First-principles data

DFT-r2SCAN run on Sn5SSe4 (C2/m), under 1.5 GPa finished: atomic volume = 26.0 Å³ per atom
BEEF-vdW run on Zr3O (P6_322), biaxial ε∥ = -1.5%, (11-20) plane finished: atomic volume = 17.9 Å³ per atom; vs measured: unstrained Zr3O (R-3c): volume 17.83 Å³/atom (diffraction)
DFT-PBEsol run on Sn3Ge5S8 (Cm), Cm-ordered, unlike-pair fraction 38% finished: atomic volume = 20.8 Å³ per atom
OFR2 run on NbCu2Al (P4/mmm) finished: atomic volume = 13.6 Å³ per atom